DFT results

## AsO5Ta (P4/nmm, no. 129), uniaxially strained by -3.6% along [110], zero transverse strain
r2SCAN+rVV10 results
calculated minimum direct band gap: 4.921 eV

## titanium disulfide (C2/m, no. 12)
GW (G₀W₀@r2SCAN) results
calculated minimum direct band gap: 0.967 eV

## Ca3Cl3S2SeTl3 (Cm, no. 8), +1% uniaxial strain parallel to [100]
AK13 results
calculated minimum direct band gap: 4.104 eV

## Ba3OS4Sn (R3m, no. 160)
GGA-PBEsol results
calculated minimum direct band gap: 2.414 eV

## Ag2SCl6 (C2/m)
HLE17 results
calculated minimum direct band gap: 2.196 eV

## GeN8Si5 (F-43m, no. 216), -0.8% uniaxial strain parallel to [111]
HSE06 results
calculated minimum direct band gap: 4.811 eV
ΔE vs. the undeformed cell: 1.272 meV/atom
stress along the uniaxial loading direction (positive for tension): -6.061 GPa

## scandium indium nitride Sc5InN6 (Pmmm, no. 47)
DD-RSH-CAM results
calculated minimum direct band gap: 1.701 eV

## GeSi (Amm2, no. 38)
revTPSS results
calculated minimum direct band gap: 0.503 eV

## zircon scandium vanadate, external pressure of 2 GPa
GLLB-SC results
calculated minimum direct band gap: 4.694 eV
experiment: ScVO4 (I41/amd) at ambient pressure: optical gap 3.49 eV (77 K, lowest band of the luminescence excitation spectrum)

## strontium cadmium bismuth fluoride SrCdBiF (P4/nmm, no. 129), uniaxially strained by +2% along [110], zero transverse strain
HSE06 results
calculated minimum direct band gap: 0.830 eV
ΔE vs. the undeformed cell: 2.020 meV/atom
stress along the uniaxial loading direction (positive for tension): 1.267 GPa

## potassium nitrate (R32, no. 155)
HSE06 results
calculated minimum direct band gap: 5.373 eV

## scandium indium gallium nitride Sc3In3GaN7 (R3m, no. 160), ε_biax = -1% in the (0001) plane
HSE03 results
calculated minimum direct band gap: 1.788 eV

## AsB3PSb (Cm, no. 8)
LDA results
calculated minimum direct band gap: 1.069 eV

## magnesium thioaluminate (R-3m, no. 166)
HSE06+D3(BJ) results
calculated minimum direct band gap: 3.381 eV
experiment: MgAl2S4 (Pnma): band gap 4.33 eV (single crystal, 13 K, optical absorption)

## RbCdP (P63/mmc)
vdW-DF3-opt1 results
calculated minimum direct band gap: 0.186 eV

## aluminum indium gallium arsenide Al2InGa2As5 (Cm, no. 8), ε_biax = -2.4% in the (010) plane
DD-PBE0 results
calculated minimum direct band gap: 1.327 eV

## Na2Sc2SeTe3 (C2, no. 5)
HSE06 results
calculated minimum direct band gap: 2.916 eV

## AsCd4CsP2 (P4/mmm, no. 123)
SG4 results
calculated minimum direct band gap: 0.459 eV

## SSe4Zn5 (R3m, no. 160), +2.4% biaxial strain in (11-20), no Poisson relaxation
GW (G₀W₀@PBEsol) results
calculated minimum direct band gap: 2.151 eV
experiment: ZnS0.2Se0.8 (P63mc): band gap 2.84 eV (nanostructure, UV-vis absorption edge)

## cinnabar (HgS) (P3221), -4.5% biaxial strain in the (10-10) plane, other dimensions held
DD-r2SCANH results
calculated minimum direct band gap: 1.897 eV
experiment: unstrained HgS (P3221): band gap 2.0 eV

## indium gallium aluminum phosphide In3GaAl2P6 (P3m1, no. 156)
HSE06 results
calculated minimum direct band gap: 1.722 eV

## NaCd2ScSe3S (Cm)
mTASK results
calculated minimum direct band gap: 3.651 eV

## cadmium metavanadate (Amm2, no. 38)
HSE06 results
calculated minimum direct band gap: 3.445 eV

## CdSeTe2Zn2 (P2, no. 3), -1.2% uniaxial strain parallel to [010]
DD-PBE0 results
calculated minimum direct band gap: 0.788 eV